[r2SCAN] tetragonal Sc4Bi2O (I4/mmm): bulk modulus K = 80 GPa
[r2SCAN] liebenbergite (dinickel orthosilicate): bulk modulus K = 165 GPa; vs experiment: bulk modulus = 164.5 GPa (Brillouin spectroscopy)
[r²SCAN+rVV10] tetragonal Sc5Bi4Te (I4/m): bulk modulus K = 67 GPa
[r2SCAN] monoclinic Sc5CO5 (C2/m): bulk modulus K = 171 GPa
[r2SCAN] A15 Nb3Rh: bulk modulus K = 213 GPa
[r²SCAN+U] NiPdF6 (R-3): bulk modulus K = 50 GPa
[r²SCAN+rVV10] AgCdAlTe3 (I-42d): bulk modulus K = 47 GPa
[r2SCAN] K2Au7Cd12 (P-6): bulk modulus K = 55 GPa
[r2SCAN] cubic LiMgCr4Se8 (F-43m): bulk modulus K = 62 GPa
[r2SCAN] hexagonal KZnAs (P63/mmc): bulk modulus K = 36 GPa
[r²SCAN+rVV10] BiPt2Te3 (P-3m1): bulk modulus K = 62 GPa
[r²SCAN+rVV10] rhombohedral ordered Bi2Te1.5S1.5 (R3m): bulk modulus K = 33 GPa
[r²SCAN+rVV10] tetragonal La5ZnTe4 (I4/m): bulk modulus K = 57 GPa
[r2SCAN] tetragonal Sc2In3 (P4/m): bulk modulus K = 69 GPa
[r2SCAN] hexagonal Ca2Co12P7 (P-6): bulk modulus K = 183 GPa
[r²SCAN+U] O3-sodium chromium oxide (R-3m): bulk modulus K = 137 GPa